DFT results

When Mn2K3Cl7 [I4/mmm] is calculated with r²SCAN+U+rVV10, the ΔE_f is -1.95 eV atom⁻¹.

When AlAgGeS4 [I-4] is calculated with r2SCAN, the ΔE_f is -0.69 eV atom⁻¹.

When Bi2OS2 [C2/m] is calculated with r²SCAN+rVV10, the ΔE_f is -0.73 eV atom⁻¹.

We ran r2SCAN on Pd2BaO3 [I4_1/amd] and found that its ΔE_f is -1.40 eV atom⁻¹.

When IrSc2O6 [P4_2/mnm] is calculated with r2SCAN, the ΔE_f is -2.42 eV atom⁻¹.

When Bi7O5F11 [C2] is calculated with r2SCAN, the ΔE_f is -2.20 eV atom⁻¹.

We ran r²SCAN+U on BiCoO5P [P2_1/c] and found that its ΔE_f is -1.97 eV atom⁻¹.

We ran r²SCAN+rVV10 on Zn2HgMg2Se5 [I-4m2] and found that its ΔE_f is -0.94 eV atom⁻¹.

We ran r²SCAN+U on MgVP4O12 [C2/c] and found that its ΔE_f is -2.57 eV atom⁻¹.

When Ca2Cu2HfS5 [C2/m] is calculated with r2SCAN, the ΔE_f is -1.58 eV atom⁻¹.

Measurements on ZnSc (Pm-3m) find a formation enthalpy of -83 kJ/mol (298 K, high-temperature direct synthesis calorimetry). We ran r2SCAN on B2 ZnSc and found that its ΔE_f is -0.41 eV atom⁻¹.

When Cu3Sr2O4Br2 [I4/mmm] is calculated with r2SCAN, the ΔE_f is -1.67 eV atom⁻¹.

When Ag2SrGeS4 [I222] is calculated with r2SCAN, the ΔE_f is -0.89 eV atom⁻¹.

We ran r²SCAN+rVV10 on TaAu3Te4 [P-43m] and found that its ΔE_f is -0.19 eV atom⁻¹.

When MnK2P2S6 [P2_1/c] is calculated with r²SCAN+rVV10, the ΔE_f is -0.92 eV atom⁻¹.

When titanium niobate (TiNb2O7) [Cm] is calculated with r2SCAN, the ΔE_f is -3.00 eV atom⁻¹.

When BeCdTe2 [I-42d] is calculated with r²SCAN+rVV10, the ΔE_f is -0.47 eV atom⁻¹.

We ran r2SCAN on SrLaGaO4 [I4mm] and found that its ΔE_f is -2.99 eV atom⁻¹.

We ran r²SCAN+rVV10 on InMg2CuSe4 [Cm] and found that its ΔE_f is -0.96 eV atom⁻¹.

When Ag8OF6 [R-3] is calculated with r2SCAN, the ΔE_f is -0.94 eV atom⁻¹.

In experiments on BaSO4 (Pnma), the formation enthalpy is -2.531 eV/atom (298.15 K). We ran r2SCAN on barium sulphate (BaSO4) [Pnma] and found that its ΔE_f is -2.45 eV atom⁻¹.

When ZnMgGeO4 [P4_122] is calculated with r2SCAN, the ΔE_f is -2.17 eV atom⁻¹.

We ran r²SCAN+U on silver manganese phosphate (AgMnPO4) [P-1] and found that its ΔE_f is -2.01 eV atom⁻¹.

When Ca2Ti7O16 [R-3] is calculated with r2SCAN, the ΔE_f is -3.34 eV atom⁻¹.

When CaFeVP4O14 [P1] is calculated with r²SCAN+U, the ΔE_f is -2.56 eV atom⁻¹.

Experimentally, PuOCl (P4/nmm) has a formation enthalpy of -931 kJ/mol, or -3.2164 eV/atom (298 K). We ran r2SCAN on plutonium oxide chloride (PuOCl) [P4/nmm] and found that its ΔE_f is -3.13 eV atom⁻¹.

We ran r2SCAN on CuLu2O4 [I4/mmm] and found that its ΔE_f is -2.90 eV atom⁻¹.

We ran r²SCAN+rVV10 on CaBa2Te3 [P-3m1] and found that its ΔE_f is -2.03 eV atom⁻¹.

We ran r²SCAN+rVV10 on BiBa4AsO [I4mm] and found that its ΔE_f is -1.77 eV atom⁻¹.

When BiInO3 [R3c] is calculated with r2SCAN, the ΔE_f is -1.54 eV atom⁻¹.

When BaPd2S4 [P21/m] is calculated with r2SCAN, the ΔE_f is -1.01 eV atom⁻¹.

We ran r2SCAN on thallium pentaphosphide (TlP5) [Pmc2_1] and found that its ΔE_f is -0.06 eV atom⁻¹.